rock-salt zirconium nitride was studied in DFT-PBEsol, where its electronic density of states near the Fermi level (within about 0.2 eV) equals 0.326 states/eV per atom, its average Fermi velocity equals 10.33 10⁵ m/s, its polycrystalline shear modulus in the Voigt-Reuss-Hill approximation equals 160.3 GPa, its Young's modulus (Voigt–Reuss–Hill average) equals 401.5 GPa, its elastic modulus C11 equals 589.9 GPa and its elastic modulus C12 equals 110.6 GPa. Experimentally, ZrN (Fm-3m) has a shear modulus of 160 GPa, a Young's modulus of 510 GPa (fcc), a C11 of 471 GPa (rock salt) and a C12 of 88 GPa (295 K, neutron scattering).
Within LDA (VWN), trigonal hafnium ditelluride [P-3m1] (at 4 GPa) is found to have a calculated bandgap energy of 0.00 eV.
Within DFT-PBE, a two-dimensional structure of SnZnSe2 (remark: doubtful) is found to have a valence band maximum below the vacuum level of 6.18 eV.
Within DFT-PBE, NbZrCN [R3m] (at 2.5 GPa) is found to have a lattice parameter a of 3.202 angstrom, a c-axis lattice parameter of 15.77 angstrom, a ρ_calc of 7.477 g/cm³, an average nearest-neighbour interatomic distance of 2.245 angstrom, a minimum distance from N to its nearest neighbors of 2.270 angstrom and a first-shell N bond distance (max.) of 2.310 angstrom.
Within rev-vdW-DF2, CdZnTe2 [P3m1] (-3% uniaxial strain along [11-20]) is found to have a hole eff. mass (directional harmonic avg.) of 0.131 m₀, an energy relative to the unstrained structure of 3.914 meV per atom and a uniaxial stress (tension positive) of -1.345 GPa.
Within PBEsol+D3(BJ), trigonal CaCd2As2 [P-3m1] (-1.5% biaxial strain in the (0001) plane) is found to have a CBM effective mass of 0.05 m₀.
Within DFT-PBE, InGa2AlS6 [R3] is found to have a CBM effective mass of 0.09 m₀.
Within PET-OMAD-S (machine-learned potential), monoclinic Si6C5Ge [Cm] (-4.5% biaxial strain in the (010) plane) is found to have an energy relative to the unstrained structure of 68.28 meV per atom and a mean in-plane stress σ_∥ (positive = tensile) of -21.11 GPa.
Within PBE+D3(BJ), hexagonal ReSSe [P63mc] is found to have a mean atomic volume of 17.9 Å3/atom.
Within DFT-PBE, hexagonal CoNiP [P-62m] (remark: doubtful) is found to have an electronic density of states near the Fermi level (within about 0.2 eV) of 0.561 states/eV per atom.
Within RPBE, cubic Ga3YN4 [P-43m] (remark: doubtful: it includes the strain energy of another functional's geometry) is found to have a heat of formation of -0.42 eV per atom.
triclinic ordered YGaAl0.5In0.5N3 [P1] (+0.75% uniaxial strain along [001]) was studied in DFT (LDA), where its hole eff. mass (directional harmonic avg.) equals 1.545 m₀, its energy relative to the unstrained structure equals 0.299 meV per atom and its uniaxial stress (tension positive) equals 1.028 GPa.